When a (110)-oriented CuAu-type LiBi surface (14.2 Å film) is calculated with PBEsol (remark: doubtful), the γ_surf is 0.49 J/m^2.
We ran PBE on Ca3ZnO4 [P-43m] and found that its calculated band gap is 2.45 eV.
We ran PBEsol on a (11-20)-oriented AgCuAl surface [P3m1] (4.2 Å film) and found that its electronic DOS in a window of about ±0.2 eV centered on the Fermi energy is 0.544 states/eV per atom.
We ran r²SCAN+rVV10 on the Bi_Ge defect (site 2 of 2) in Ge5SiN8 [I-4] (20% Bi) (remark: doubtful: the moment doesn't fit the electron count, so bands are partly filled on this k-mesh) and found that its total spin magnetic moment of the cell is 0.758 μB and its maximum local spin moment is 0.125 μB.
When a (110)-oriented ZnCdO2 surface [P4/mmm] (6.8 Å film) is calculated with PBEsol, the γ_surf is 0.54 J/m^2.
When a (0001)-oriented CaMg2Sb2 surface [P-3m1] (7.6 Å film) is calculated with PBE, the average nearest-neighbor distance is 2.885 Å, the slab thickness d between the centres of the outermost atoms is 5.091 Å and the shortest nearest-neighbor distance is 2.771 Å.
When a neutral Cd-on-Se antisite (next to 3 Cd and 1 Zn) in Cd3ZnSe2Te2 [P3m1] (32-atom cell) is calculated with HSE06@PBE, the calculated largest energy gap near the Fermi level is 0.465 eV.
When a (001) film of MgFe2O3 (about 13 Å thick) is calculated with PBEsol, the cell length a is 2.970 Å, the average nearest-neighbor distance is 2.083 Å and the height difference Δz between the highest and lowest atoms is 10.86 Å.
We ran PBE on a (11-20)-oriented NiAs-type CrSb surface [P63/mmc] (6.0 Å film) and found that its electron work function is 4.48 eV.
When Tl2ClI [Amm2] is calculated with GLLB-SC, the calculated band gap is 2.84 eV.
When the neutral V_Ti defect (site 2 of 2) in HfTi3Si8 [C222] (36-atom cell) is calculated with r²SCAN+SOC, the electronic DOS in a window of about ±0.4 eV centered on the Fermi energy is 0.371 states/eV per atom.
When the O_F defect (site 4 of 4) in GaAl2F9 [Cmmm] (1 in 18) is calculated with HSE06@PBE, the calculated energy gap between occupied and unoccupied states is 3.673 eV, the total spin magnetic moment of the cell is 1 μB and the maximum local spin moment is 0.507 μB.
We ran PET-MAD-S 1.6 (machine-learned potential) on Th2Zn [I4/mcm] and found that its average volume per atom is 26.7 A^3/atom. When it is measured, the volume is 27.15 Å³/atom (diffraction).
We ran LDA on a (11-20)-oriented CuPt-ordered GaAlAs2 surface [R3m] (4.0 Å film) and found that its CBM depth below vacuum is 3.97 eV.
When the Bi_Te defect (site 1 of 3) in Sn4Ge2Se3Te3 [Pm] (1 in 6) is calculated with r²SCAN+rVV10 (remark: doubtful: it includes the strain energy of another functional's geometry), the energy of substitution is 0.87 eV.
We ran r²SCAN+D3(BJ)-ATM on LaSiGeTaO8 [I-4m2] and found that its enthalpy of formation is -2.82 eV/atom.
When a two-dimensional crystal of Bi2Te3 [R-3m] (1 layer) is calculated with PBE+D3, the calculated band gap is 1.06 eV. Measurements on Bi2Te3 (rhombohedral tetradymite, R-3m) find a band gap of 0.14 eV (film, 10 layers, 300 K, ARPES).
When a (11-20)-oriented CoPtSi4 surface [R-3m] (7.8 Å film) is calculated with PBEsol (remark: doubtful: it includes the strain energy of another functional's geometry), the γ_surf is 1.65 J/m^2.
We ran r²SCAN+D3(BJ) on Zr substituting for Ti in TiNbB2 [Amm2] (1 in 7) and found that its electronic DOS in a window of about ±0.4 eV centered on the Fermi energy is 0.375 states/eV per atom.
We ran SevenNet-0 (machine-learned potential) on the S_C defect in HfC [I4/mmm] (under +0.5% of biaxial strain in the (001) plane, 1 in 16) and found that its energy of substitution is -1.01 eV.
We ran LDA on a two-dimensional crystal of InSe [R3m] (1 layer) and found that its conduction-band effective mass is 0.17 mₑ.
We ran PBEsol on the Ge_Sb defect (6-fold site) in a sheet of Sb2Se3 (12.5% Ge) (remark: doubtful) and found that its total spin magnetic moment of the cell is 0.333 μB and its maximum local spin moment is 0.059 μB.
When PtPdCo2SiGe3 [Pm] is calculated with MACE-MPA-0 (machine-learned potential), the enthalpy of formation is -0.41 eV/atom.
We ran PET-OMat-S (machine-learned potential) on TiCo5 [R32] and found that its bulk modulus B_0 is 171 GPa.
We ran LDA on a sheet of 3R-NbSe2 [R3m] (2 layers) and found that its electronic DOS in a window of about ±0.2 eV centered on the Fermi energy is 0.856 states/eV per atom.
We ran WC on a (10-10)-oriented wurtzite GaN surface (11.0 Å film) and found that its CBM depth below vacuum is 4.43 eV. Experimentally, it has an electron affinity of 4.06 eV ((10-10) face, scanning tunnelling spectroscopy in vacuum).
We ran r²SCAN+rVV10 on F substituting for O in RuO2 [P42/mnm] (1 in 16) (remark: doubtful: it includes the strain energy of another functional's geometry) and found that its energy of substitution is -0.70 eV.
We ran vdW-DF on a (11-20)-oriented K4PtPd surface [R-3m] (5.4 Å film) and found that its CBM depth below vacuum is 1.14 eV.
When the (11-20) surface of wurtzite MgTe [P63mc] (6.8 Å film) is calculated with r2SCAN, the γ_surf is 0.38 J/m^2.
We ran SevenNet-0 (machine-learned potential) on pyrite-type PtBi2 [Pa-3] and found that its enthalpy of formation is -0.24 eV/atom.
When the (10-10) surface of L11 PtCu [R-3m] (3.9 Å film) is calculated with PBE, the γ_surf is 1.74 J/m^2.
When AsP3 [R-3m] is calculated with r²SCAN+D3(BJ) (remark: doubtful: differences from other cells or methods may come from unequal k-meshes, smearings or other settings), the bulk modulus B_0 is 52 GPa.